Q: What does GGA-PBE give for UN2 (space group Fm-3m)?
A: The E$_{f}$ is -1.32 eV/atom.

Task: estimate the r²SCAN result for LiMn$_{5}$Sn$_{2}$ (space group P4/mmm).
Answer: E$_{f}$ -0.10 eV/atom

Q: What does r2SCAN+rVV10 give for CdZnS$_{2}$ (space group Pmc2$_{1}$)?
A: The E$_{f}$ is -0.87 eV/atom.

Q: What does HSE give for Ba$_{6}$ZrO$_{8}$ (space group Fm-3m)?
A: The calculated VBM–CBM gap is 4.00 eV.

Task: estimate the HSE result for NaCuHfS$_{3}$ (space group Cmcm).
Answer: calculated VBM–CBM gap 1.57 eV
In the lab, NaCuHfS3 (Pnma) shows a band gap of 1.5 eV (powder, diffuse reflectance).

Task: estimate the r²SCAN result for LiTaCo2H6 (space group P4/mmm).
Answer: volume 6.6 Å³ per atom

Q: What does r²SCAN give for CeAgSi (space group P6$_{3}$mc)?
A: The rigidity modulus is 45 GPa and the modulus of elasticity in tension is 114 GPa.

Q: What does r²SCAN give for RbICl$_{2}$ (space group R-3m)?
A: The E$_{f}$ is -1.25 eV/atom.
In experiments on RbICl2 (Pnma), the formation enthalpy is -1.273 eV/atom (powder, reaction calorimetry with aqueous silver nitrate).

Q: What does GGA-PBE give for beta-NaGaO$_{2}$?
A: The calculated direct gap E$_{g}$^dir is 2.86 eV.

Task: estimate the rev-vdW-DF2 result for La$_{3}$GaI$_{4}$ (space group Immm).
Answer: magnetization M 0.00 μB per atom

Q: What does r2SCAN+rVV10 give for AgIn$_{3}$As$_{2}$Te$_{2}$ (space group Pmc2$_{1}$)?
A: The density ρ is 5.80 g/cm^3, the atomisation energy per atom is 3.10 eV/atom and the DOS at E$_{F}$ is 0.005 per eV per atom.

Task: estimate the vdW-DF-cx result for LiSmS2 (space group P63mc).
Answer: position of the strongest Raman peak above 50 cm⁻¹ 271 cm-1 and highest Γ-point phonon frequency without LO–TO splitting 380 cm-1

Q: What does HSE give for LiLuO$_{2}$ (space group C2/c)?
A: The calculated VBM–CBM gap is 6.01 eV.

Task: estimate the GGA-PBE result for V3HO3 (space group Pm-3m).
Answer: magnetization M 0.00 μB per atom

Q: What does r2SCAN+U give for CsKVF$_{7}$ (space group Pmmn)?
A: The average voltage vs. Li down to 1.5 V is 3.22 V, the specific capacity Q for Li at potentials ≥ 1.5 V is 264 mAh/g and the relative volume change upon reaction with lithium down to 1.5 V is -1 %.

Task: estimate the GGA-PBE result for NaSn$_{2}$As$_{2}$ (space group R-3m).
Answer: volume 26.8 Å³ per atom
Experimentally, NaSn2As2 (R-3m) has a volume of 25.55 Å³/atom (diffraction).

Q: What does r2SCAN+U give for Ba$_{2}$FeGeO$_{6}$ (space group R-3m)?
A: The magnetization M is 0.00 μB per atom.

Task: estimate the r²SCAN result for K$_{3}$V(O$_{2}$)$_{4}$ (space group I-42m).
Answer: magnetization M 0.00 μB per atom

Task: estimate the HSE result for Na$_{2}$CuAuBr$_{6}$ (space group P1).
Answer: calculated VBM–CBM gap 0.64 eV

Q: What does GGA-PBE give for Cs$_{2}$MnSnTe$_{4}$ (space group Fddd)?
A: The density ρ is 4.46 g/cm^3, the E$_{hull}$ (compound itself excluded from the hull) is 10 meV/atom and the atomisation energy per atom is 2.88 eV/atom.

Task: estimate the r²SCAN result for Y2Mg4Ga2Si (space group Amm2).
Answer: calculated VBM–CBM gap 0.00 eV

Task: estimate the r²SCAN result for LaVO$_{4}$ (space group Cmcm).
Answer: magnetization M 0.00 μB per atom

Task: estimate the r2SCAN+rVV10 result for LiRaI$_{3}$ (space group Pm-3m).
Answer: calculated VBM–CBM gap 3.01 eV

Task: estimate the G0W0@r2SCAN result for KTaO3 (space group Pm-3m).
Answer: offset of the lowest direct bandgap above the fundamental bandgap in one-shot GW before excitonic corrections 0.71 eV

Task: estimate the r²SCAN result for Co$_{3}$PdPtCu (space group C2).
Answer: E$_{f}$ 0.01 eV/atom

Task: estimate the r2SCAN+rVV10 result for MnRe2O8 (space group C2/m).
Answer: E$_{f}$ -1.84 eV/atom

Task: estimate the r²SCAN result for U2Sc (space group P6/mmm).
Answer: rigidity modulus 50.9 GPa and modulus of elasticity in tension 121 GPa

Q: What does r²SCAN give for LaMnN$_{2}$ (space group C2)?
A: The maximum local magnetic moment is 3.06 μB, the magnetisation μ$_{0M}$ is 0.13 T, the abs((N_↑ − N_↓)/(N_↑ + N_↓)) at E$_{F}$ is 100 % and the min(E$_{non}$-FM) − E$_{FM}$ is -182 meV per magnetic atom.

Task: estimate the r²SCAN result for Li$_{2}$CuMn$_{3}$N$_{3}$ (space group Pmmn).
Answer: density ρ 4.78 g/cm^3, E$_{hull}$ (compound itself excluded from the hull) 173 meV/atom, atomisation energy per atom 3.84 eV/atom and DOS at E$_{F}$ 0.21 per eV per atom

Task: estimate the r2SCAN+U result for Y$_{2}$MgFeO$_{6}$ (space group P2$_{1}$/c).
Answer: E$_{f}$ -3.02 eV/atom

Task: estimate the r2SCAN+rVV10 result for AgHgMnCl$_{5}$ (space group Cc).
Answer: E$_{f}$ -1.07 eV/atom

Task: estimate the r2SCAN+U result for CaCeMoO6 (space group P-1).
Answer: magnetization M 0.00 μB per atom